Within PBE+U, BiMnAl2O6 (R3) is found to have a volume per atom of 10.7 A^3/atom.
Within PBE, germanium carbide (Cm) is found to have a crystal density of 4.836 g/cm³, a mean nearest-neighbour distance of 1.806 angstrom, a lattice constant a of 12.98 angstrom, a lattice constant b of 2.850 angstrom, a length of lattice vector c of 4.834 angstrom and a conventional-cell β of 102.7 degrees.
LiRhIn2 (Fm-3m) was studied in PBEsol, where its electronic DOS in a window of about ±0.2 eV centered on the Fermi energy equals 0.369 states/eV per atom and its mean Fermi velocity ⟨v_F⟩ equals 9.025 10⁵ m/s.
In the lab, MnZn3 (Pm-3m) shows a volume of 14.38 Å³/atom (diffraction). Within PBEsol, Cu3Au-type MnZn3 (remark: not the ground state) is found to have a volume per atom of 13.0 A^3/atom.
Within PBE, NbSiC2 (P3m1) (+1% equibiaxial strain in (0001)) is found to have a volume per atom of 12.5 A^3/atom.
Within PET-OMat-S (machine-learned potential), an atomically thin sheet of Sc2Se2Te is found to have a mean in-plane stiffness (2D Young's modulus) of 71.94 N/m.
ordered Ta0.5Nb0.5Al5 (P312) ((0001) in-plane biaxial strain of +2.25%, no out-of-plane cell relaxation) was studied in rev-vdW-DF2 (remark: doubtful), where its electronic DOS in a window of about ±0.4 eV centered on the Fermi energy equals 0.483 states/eV per atom.
Within PBE, HfTaCN (P3m1) is found to have a volume per atom of 11.9 A^3/atom.
ordered Sn0.2Si0.8C (I-4) was studied in PET-OMat-S (machine-learned potential), where its minimum optical phonon frequency ω_min at the Γ point (imaginary modes negative) equals 222.8 cm⁻¹.
Within PBEsol, ordered Si0.5Ge0.125Sn0.375 (Cm) (uniaxial [100] strain of -1%) is found to have a calculated E_g of 0.00 eV.
Experiment gives CuCl (sphalerite, F-43m) a Debye temperature of 240 K (300 K). Experiment gives CuCl (zincblende, F-43m) a Poisson's ratio of 0.396 (Hill average from single-crystal stiffnesses, ultrasonic pulse), a longitudinal speed of sound of 3.512 km/s (Hill average from single-crystal stiffnesses, ultrasonic pulse) and a transverse speed of sound of 1.456 km/s (Hill average from single-crystal stiffnesses, ultrasonic pulse). Within PBEsol, wurtzite copper monochloride (P6_3mc) is found to have a single-crystal elastic constant C44 of 10.07 GPa, a Poisson's ratio ν_H in the Hill approximation of 0.417, a longitudinal sound velocity v_l (polycrystalline) of 4.146 km/s, a transverse elastic wave velocity in the polycrystal of 1.564 km/s and an elastic Debye temperature θ_D of 199.6 K.
Within PBE, Sr2RuNbO6 (P4/mmm) (uniaxial [110] strain of -2%) is found to have an average transverse strain of 0.624 %.
Within rev-vdW-DF2, CrNiAs2Se6 (C2) (at 2 GPa) is found to have a lattice constant a of 6.429 angstrom, a lattice constant b of 11.12 angstrom, a length of lattice vector c of 6.192 angstrom, a crystal density of 5.835 g/cm³, a mean nearest-neighbour distance of 2.443 angstrom and a distance from nickel to the closest atom in its first coordination shell of 2.403 angstrom.
Within PBEsol, YSc4N5 (Immm) (-1.6% equibiaxial strain in (001)) is found to have a strain energy E_s of 9.124 meV atom⁻¹ and an average of the two in-plane principal stresses (tension taken as positive) of -7.674 GPa.
Measurements on SnCl2 (Pnma) find a band gap of 3.9 eV (300 K, diffuse reflectance). Within HSE06@PBE, cotunnite-type SnCl2 (Pnma) is found to have a calculated E_g of 3.92 eV.
Al3NPSb (Cm) (uniaxial [100] strain of +0.5%) was studied in PBEsol, where its electronic DOS in a window of about ±0.2 eV centered on the Fermi energy equals 0.179 states/eV per atom, its strain energy E_s equals 0.200 meV atom⁻¹ and its axial stress under uniaxial loading (tensile positive) equals 0.691 GPa.
TaSbSe5 (I4mm) was studied in r2SCAN (remark: doubtful: it includes the strain energy of another functional's geometry), where its formation energy per atom equals 0.03 eV per atom.
ordered LiTa0.5Nb0.5O3 (R-3) was studied in r2SCAN, where its calculated E_g equals 3.17 eV.
Ni8In3Bi (P-6m2) (pressure: 3 GPa) was studied in PBE, where its lattice constant a equals 4.320 angstrom, its length of lattice vector c equals 10.54 angstrom, its crystal density equals 9.973 g/cm³, its mean nearest-neighbour distance equals 2.525 angstrom, its distance from indium to the closest atom in its first coordination shell equals 2.494 angstrom and its d_max from In to its first coordination shell equals 2.812 angstrom.
Si3C (R3m) was studied in PET-OMAD-S (machine-learned potential), where its volume per atom equals 14.5 A^3/atom.
Within HSE06, ordered Hg0.5Zn0.5Se0.5Te0.5 (R3m) (-3% equibiaxial strain in (10-10)) is found to have a calculated E_g of 0.52 eV.
Measurements on TiCu (P4/nmm) find a = 3.11, c = 5.89 Å (γ, B11). Measurements on TiCu (amorphous) find a density of 6.25 g/cm³. TiCu (P4/nmm) was studied in LDA, where its lattice constant a equals 3.043 angstrom, its length of lattice vector c equals 5.780 angstrom, its crystal density equals 6.915 g/cm³, its mean nearest-neighbour distance equals 2.536 angstrom, its distance from copper to the closest atom in its first coordination shell equals 2.495 angstrom and its d_max from Cu to its first coordination shell equals 2.683 angstrom.
ordered TiS1.5Se0.5 (P3m1) was studied in PBE+D3(BJ), where its formation energy per atom equals -1.35 eV per atom.
ordered Ga1.5Al0.5O3 (R3) (uniaxial [0001] strain of +0.75%) was studied in GFN1-xTB (tight binding), where its volume per atom equals 10.4 A^3/atom.
Within PBE+D3(BJ), ordered Sn0.375Ge0.375Si0.25 (Pmm2) (uniaxial [010] strain of +1%) is found to have a strain energy E_s of 0.794 meV atom⁻¹ and an axial stress under uniaxial loading (tensile positive) of 0.937 GPa.
PtCuAl (F-43m) was studied in RPBE, where its volume per atom equals 16.4 A^3/atom.
Within LDA, PtNi3Al4 (P4/mmm) (+2.4% biaxial strain in the (001) plane) is found to have a calculated E_g of 0.00 eV.
Within HSE03, an atomically thin sheet of InSbSeTe2 (remark: doubtful) is found to have an electron affinity of 4.12 eV.
Within PBE, In3Al2GaN3As3 (Cm) is found to have a volume per atom of 19.9 A^3/atom.
CuAu-ordered In0.5Ga0.5P (P-4m2) was studied in PBE, where its lattice constant a equals 4.041 angstrom, its length of lattice vector c equals 5.766 angstrom, its crystal density equals 4.347 g/cm³ and its mean nearest-neighbour distance equals 2.449 angstrom.
Within PET-OMat-S (machine-learned potential), Sn3SSe2 (Immm) is found to have a bulk elastic modulus of 50 GPa.
Within GW (G0W0@PBE), Mg4SSeTe2 (P-42m) (+1% biaxial strain in the (001) plane) is found to have a calculated minimum vertical band gap of 3.079 eV.